Simulation summary

According to r2SCAN+rVV10, BaO<sub>3</sub>PtSr (C2/m) has a heat of formation of -2.28 eV/atom.
At the DFT (PBEsol) level, Br<sub>5</sub>NiTl<sub>2</sub> (I4mm) shows a heat of formation of -0.67 eV/atom.
According to PBEsol+D3(BJ), Cd3Al3Sb3S2O (Cm) (remark: doubtful: it includes the strain energy of another functional's geometry) has a heat of formation of -0.46 eV/atom.
At the optPBE-vdW level, RhSiSr (P4/nmm) shows a heat of formation of -0.75 eV/atom.
According to SevenNet-0 (machine-learned potential), AgAlScY (F-43m) has a heat of formation of -0.38 eV/atom.
According to HSE06+D3(BJ), rhombohedral Nb3ReS8 (niobium rhenium sulfide) (R3m, no. 160) has a heat of formation of -1.23 eV/atom.
At the GAM level, Sc<sub>2</sub>Se<sub>3</sub> (C2/m) shows a heat of formation of -1.19 eV/atom.
At the HSE06 hybrid DFT level, Cu3GeN (Pm-3m) shows a heat of formation of 0.50 eV/atom.
Measurements on CaO (Fm-3m) find a formation enthalpy of -635 kJ/mol (298 K, Kubaschewski thermochemical tables). At the SCAN level, CaO (F-43m) shows a heat of formation of -3.02 eV/atom.
According to optB88-vdW, V4TeSe (Imma) (remark: doubtful: it includes the strain energy of another functional's geometry) has a heat of formation of -0.28 eV/atom.
At the PET-MAD-S 1.6 (machine-learned potential) level, Au<sub>3</sub>NbTe<sub>4</sub> (P-43m) shows a heat of formation of -0.31 eV/atom.
According to HSE06 hybrid DFT, Ca2HfSe4 (I4/mmm) has a heat of formation of -1.63 eV/atom.
According to DFT (PBEsol), Cd<sub>2</sub>MgO<sub>2</sub>S<sub>2</sub>Zn (Pm) has a heat of formation of -1.20 eV/atom.
At the optPBE-vdW level, AgCu<sub>4</sub>Nb (F-43m) shows a heat of formation of 0.12 eV/atom.
At the r2SCAN meta-GGA level, Zn3S2Te (Imm2) shows a heat of formation of -0.81 eV/atom.
At the DFT (PBEsol) level, Y4Te3SeF4 (Cm) shows a heat of formation of -2.62 eV/atom.
At the PET-MAD-S 1.6 (machine-learned potential) level, Bi<sub>2</sub>Cd<sub>2</sub>Sr (P-3m1) shows a heat of formation of -0.51 eV/atom.
At the LAK level, LaMgNi<sub>2</sub>P<sub>2</sub> (P-3m1) (remark: doubtful: it includes the strain energy of another functional's geometry) shows a heat of formation of -0.87 eV/atom.
According to DFT (PBEsol), IrNiVW (Pmmm) has a heat of formation of -0.27 eV/atom.
According to DFT (PBEsol), La2YFeRu2Si6 (C2) has a heat of formation of -0.75 eV/atom.
At the revTPSS level, PbSi<sub>5</sub> (C2/m) (remark: doubtful: it includes the strain energy of another functional's geometry) shows a heat of formation of 0.22 eV/atom.
According to MACE-MPA-0 (machine-learned potential), AlO<sub>3</sub>Sb (R3m) has a heat of formation of -2.18 eV/atom.
At the MACE-MPA-0+D3(BJ) (machine-learned potential) level, BK<sub>3</sub>O<sub>3</sub> (P6<sub>3</sub>/m) shows a heat of formation of -2.09 eV/atom.
According to RPA@r2SCAN, LiO<sub>3</sub>Ru (Pmmm) has a heat of formation of -1.11 eV/atom.